formula  space group  case  method  remark  result  experimental value
KLuPo2  P63/mmc  -  vdW-DF-C09  -  calculated direct band gap 1.556 eV  -
InCdBiBr6  P312  -  DFT-r2SCAN  -  conduction-band effective mass 0.97 mₑ  -
Co2WSi3  P-4m2  -  DFT-r2SCAN  -  lowest zone-centre optic mode frequency (negative when imaginary) 195.9 cm^-1  -
RaNiBr6  R-3m  -  DFT-r2SCAN  -  lowest zone-centre optic mode frequency (negative when imaginary) -26.58 cm^-1  -
B4 magnesium selenide  -  +1.2% biaxial strain in the (10-10) plane  DFT (LDA)  -  energy relative to the unstrained structure 1.561 meV per atom; half-trace of the in-plane stress tensor (compression negative) 0.797 GPa  -
Li2InGaO4  I-4  -  B3PW91  -  calculated band gap 4.21 eV  -
L12 TiPd3  -  +3% uniaxial strain along [111], other dimensions held  OFR2  -  energy relative to the unstrained structure 13.51 meV per atom; uniaxial stress (tension positive) 9.785 GPa  -
alpha-platinum(IV) oxide  P63mc  -2% biaxial strain in the (0001) plane  HLE16  -  calculated direct band gap 2.103 eV  -
KRbAl2S4  Pm  -  DFT (LDA)  -  heat of formation -1.39 eV atom⁻¹  -
Hf2ZrS4Se2  Cm  -  DFT (LDA)  -  calculated direct band gap 1.221 eV  -
MgLaY  I4mm  +1.12% shear strain between [110] and [001]  DFT-r2SCAN  -  mean nearest-neighbor separation 3.367 Å; shortest Mg–X distance (X in the first shell) 3.248 Å; longest Mg–X distance (X = first-shell neighbor) 4.002 Å  -
NiAu2CuSn2  Immm  at 4 GPa  DFT (LDA)  -  mean density of states in a window of roughly ±0.2 eV centred on E_F 0.417 states/eV per atom  -
SnHf3O8  Immm  -  DFT-PBEsol  doubtful: two programs disagree under PBEsol  orientation-averaged phonon thermal conductivity at 300 K 18.07 W m⁻¹ K⁻¹; direction-averaged lattice contribution to the thermal conductivity at 300 K with every element isotopically pure 18.22 W m⁻¹ K⁻¹  -
ZrIr2In  I4/mmm  -  DFT-PBEsol  -  longitudinal wave speed c_L in a polycrystal 4.842 km/s; polycrystalline shear wave velocity 2.551 km/s; Debye temperature from elastic constants 331.7 K  -
La3LuCu4O4  I4mm  -  r²SCAN+D3(BJ)  -  calculated band gap 0.00 eV  -
WNbSi2  P4mm  -  DFT-HSE06  -  atomic volume 14.6 A^3/atom  -
Be2Zn4S2Te3Se  C2  -  PET-MAD-S 1.6 (machine-learned potential)  -  atomic volume 22.4 A^3/atom  -
monoclinic AlNbO4  C2/m  -  DFT-PBEsol  -  calculated direct band gap 3.844 eV  -
Li4AgAu3S4  C2/m  -  DFT-PBEsol  -  calculated direct band gap 1.238 eV  -
Nb3Rh2Pt  P4/mmm  -  OFR2  -  heat of formation -0.51 eV atom⁻¹  -
Hf2Ta2C3  I4/mmm  -  SevenNet-0 (machine-learned potential)  -  arithmetic mean of the Voigt and Reuss shear moduli 93.70 GPa; VRH Young's modulus 249.7 GPa; single-crystal elastic constant C11 482.0 GPa; single-crystal elastic constant C12 133.6 GPa; single-crystal elastic constant C13 148.8 GPa; single-crystal elastic constant C33 409.1 GPa  -
Ag2InGaSe2Te2  C2  +3% biaxial strain in the (001) plane  DFT-HSE06  -  calculated direct band gap 0.948 eV; energy relative to the unstrained structure 12.05 meV per atom; half-trace of the in-plane stress tensor (compression negative) 2.131 GPa  -
LiIn2PS2  I-4m2  -  DFT-HSE06  -  calculated band gap 2.17 eV  -
ZrWTiN2  Cc  -  MACE-MPA-0 (machine-learned potential)  -  arithmetic mean of the Voigt and Reuss shear moduli 93.16 GPa; VRH Young's modulus 245.5 GPa; Voigt-Reuss-Hill Poisson ratio ν_VRH 0.318; longitudinal wave speed c_L in a polycrystal 6.046 km/s; polycrystalline shear wave velocity 3.124 km/s; Debye temperature from elastic constants 452.2 K  -
BaNiCuSi  P63mc  -  DFT-PBEsol  -  atomic volume 19.9 A^3/atom  -
CaMg2Sb2O8  P-3  -  r²SCAN+rVV10  -  heat of formation -2.16 eV atom⁻¹  -
delta-Sb2Te  -  +1% biaxial strain in the (0001) plane  BEEF-vdW  without LO-TO splitting  maximum zone-center phonon frequency (no LO-TO splitting) 165 cm^-1  Sb2Te (P-3m1): highest zone-centre phonon 162 cm⁻¹ (film, Raman at room temperature)
NaGaGeO4  I-4  -  SevenNet-l3i5 (machine-learned potential)  -  lowest zone-centre optic mode frequency (negative when imaginary) 123.6 cm^-1  -
Ti3HfC3N  Amm2  on the lattice of Ti3NbC3N  DFT-r2SCAN  -  mean nearest-neighbor separation 2.146 Å; average nearest-neighbor distance at the 6-coordinate Hf site 2.213 Å  -
Cs3RbNa2P2  P3m1  -  B3PW91  -  calculated band gap 1.36 eV  -
WMo2S5Te  P3m1  -  r²SCAN+D3(BJ)  -  atomic volume 18.9 A^3/atom  -
Ir2PtNi  I-4m2  -  DFT-HSE06  -  heat of formation 0.06 eV atom⁻¹  -